DFT results

rubidium lanthanum sulfide RbLaS2 (#166), Va_Rb^{0}, 28-atom host supercell | r2SCAN0 | computed largest Eg near the Fermi energy 3.711 eV | net spin magnetisation per cell 1 μ_B | largest on-site spin moment 0.072 μ_B [expt.: RbLaS2 (R-3m): optical gap 3.84 eV (at room temperature, from photoluminescence excitation spectra, on an Eu-doped single crystal)]
In3Ga2Al3P8 (Pm) | HSE06 | computed largest Eg near the Fermi energy 2.014 eV | computed HOMO-LUMO energy gap ΔEHL 2.014 eV
post-perovskite MgGeO3 | WC | computed largest Eg near the Fermi energy 2.752 eV | computed HOMO-LUMO energy gap ΔEHL 2.752 eV [expt.: MgGeO3 (Pbca): optical gap 5.68 eV (polycrystal, 295 K, diffuse reflectance)]
CuHgSeBr (#51), Sb_Hg (site 2 of 2), site fraction 1/8 | optB88-vdW (remark: doubtful: the moment doesn't fit the electron count, so bands are partly filled on this k-mesh) | computed largest Eg near the Fermi energy 0.589 eV | computed HOMO-LUMO energy gap ΔEHL 0.000 eV
ZnPS3 (#148) | rVV10 | computed largest Eg near the Fermi energy 1.737 eV | computed HOMO-LUMO energy gap ΔEHL 1.737 eV [expt.: ZnPS3 (C2/m): band gap 3.3 eV (optical absorption)]
cesium iron fluoride Cs7Fe4F15 (#14) | HSE06 (remark: doubtful) | computed largest Eg near the Fermi energy 3.228 eV
CaGe2O5 (#2), Ba_Ca, site fraction 1/4 | r2SCAN+SOC | computed largest Eg near the Fermi energy 3.231 eV | computed HOMO-LUMO energy gap ΔEHL 3.231 eV
ilmenite-type ZnTiO3 (R-3) | GW (G0W0 from r2SCAN) | computed largest Eg near the Fermi energy 5.177 eV | computed HOMO-LUMO energy gap ΔEHL 5.177 eV [expt.: band gap 3.1 eV]
cadmium aluminum tin oxide CdAl2SnO6 (#146), Tl_Cd, site fraction 1/7 | HSE06 | computed largest Eg near the Fermi energy 2.778 eV | computed HOMO-LUMO energy gap ΔEHL 0.502 eV | largest on-site spin moment 0.392 μ_B
Ga3AlP2Sb2 (#25), Sb_P^{0} (next to 2 Al and 2 Ga), 32-atom host supercell | HSE06 | computed largest Eg near the Fermi energy 0.995 eV | computed HOMO-LUMO energy gap ΔEHL 0.995 eV
CuBO2 (#122), In_B, site fraction 1/10 | DD-RSH-CAM | computed largest Eg near the Fermi energy 3.872 eV | computed HOMO-LUMO energy gap ΔEHL 3.872 eV
Cd5B3O9Cl (#8), Va_O^{0} (site 2 of 5), 36-atom host supercell | HSE06 | computed largest Eg near the Fermi energy 2.802 eV | computed HOMO-LUMO energy gap ΔEHL 2.802 eV
SrTaNO2 (#108), Va_N^{0}, 40-atom host supercell | DD-r2SCANH (remark: doubtful: the moment doesn't fit the electron count, so bands are partly filled on this k-mesh) | computed largest Eg near the Fermi energy 1.456 eV | computed HOMO-LUMO energy gap ΔEHL 0.000 eV | net spin magnetisation per cell 2 μ_B | largest on-site spin moment 0.172 μ_B [expt.: undoped SrTaNO2 (perovskite, I4/mcm): band gap 2.2 eV]
La3SbO3 (#2), Si_Sb, site fraction 1/4 | PBEsol (remark: doubtful) | computed largest Eg near the Fermi energy 0.290 eV
potassium lithium bismuth oxide KLi6BiO6 (#166), Si_Bi, site fraction 1/4 | HSE06 | computed largest Eg near the Fermi energy 2.817 eV | computed HOMO-LUMO energy gap ΔEHL 0.825 eV | net spin magnetisation per cell 1 μ_B | largest on-site spin moment 0.144 μ_B
Hg3Zn3SeTe5 (#6), Ga_Hg (site 3 of 3), site fraction 1/6 | HSE06 | computed largest Eg near the Fermi energy 0.722 eV | computed HOMO-LUMO energy gap ΔEHL 0.000 eV
Al4CN2O (#121), Va_C^{0}, 40-atom host supercell | HSE06 | computed largest Eg near the Fermi energy 2.095 eV | computed HOMO-LUMO energy gap ΔEHL 0.745 eV | net spin magnetisation per cell 2 μ_B | largest on-site spin moment 0.070 μ_B
cadmium titanium oxide CdTiO3 (#26), Va_O^{0} (site 3 of 4), 40-atom host supercell | DSH (remark: doubtful) | computed largest Eg near the Fermi energy 2.088 eV [expt.: undoped CdTiO3 (phase not stated): band gap 2.8 eV]
Pb2SnS2Te (#156), Te_Pb^{0} (site 2 of 4), 36-atom host supercell | HSE12s | computed largest Eg near the Fermi energy 0.581 eV | computed HOMO-LUMO energy gap ΔEHL 0.581 eV
In3Al3P2As4 (P3m1), Si substituting for P (next to 4 Al), 1 in 6 | DD-RSH-CAM (remark: doubtful: the run may have ended in a false, metastable or unconverged electronic or spin state) | computed largest Eg near the Fermi energy 1.027 eV | net spin magnetisation per cell 0.000 μ_B | largest on-site spin moment 0.000 μ_B
Ba2GeSe4 (#11), Te_Se (site 2 of 3), site fraction 1/16 | LDA | computed largest Eg near the Fermi energy 1.247 eV | computed HOMO-LUMO energy gap ΔEHL 1.247 eV
Ga3AlB3N7 (#160) | HSE06 | computed largest Eg near the Fermi energy 3.977 eV | computed HOMO-LUMO energy gap ΔEHL 3.977 eV
MgSO4 (I-4), Se substituting for S, 1 in 4 | HSE06 | computed largest Eg near the Fermi energy 6.710 eV | computed HOMO-LUMO energy gap ΔEHL 6.710 eV
magnesium mercury zinc selenide Mg2HgZn2Se5 (#119) | HSE06 | computed largest Eg near the Fermi energy 1.855 eV | computed HOMO-LUMO energy gap ΔEHL 1.855 eV